Computed values

Crystal; Space group; System; Method; Volume [Å³/atom]; observed
ordered Rb1.5K1.5AuO; P-4m2, #115; +1.2% uniaxial strain along [110]; DFT-PBE; 33; -
intermetallic TaNiAl2; I-4m2, #119; -1.5% uniaxial strain along [001]; DFT-PBE; 15; -
TaSnSe4 (tantalum tin selenide); P2/m, #10; +4.5% uniaxial strain along [001]; PBE+D3(BJ); 25; -
V2CP; P4/mmm; -; DFT-PBEsol; 11; -
YScGaN3 (yttrium scandium gallium nitride); P3m1, #156; -; TPSS; 12; -
TaNb2N3; Pmn21; -; DFT-PBE; 11; -
InGaSTe; Pm; -; DFT-PBE; 31; -
ordered Ge0.75Si0.25O2; C2, #5; +1% uniaxial strain along [100]; PET-OMat-S (machine-learned potential); 16; -
α-Ti; P63/mmc; -; PBE+rVV10L; 17; volume = 17.66 Å³/atom (diffraction)
CoP3 skutterudite; -; -0.75% biaxial strain in the (111) plane; PET-MAD-S 1.6 (machine-learned potential); 14; unstrained CoP3 (Im-3): volume = 14.33 Å³/atom (diffraction)
geikielite (MgTiO3); -; -; r2SCAN+rVV10; 10; volume = 10.25 Å³/atom (diffraction)
Cs2LiLuCl6 (cesium lithium lutetium chloride); R-3m, #166; -1.2% uniaxial strain along [11-20]; CHGNet 0.3.0+D3(BJ) (machine-learned potential); 28; -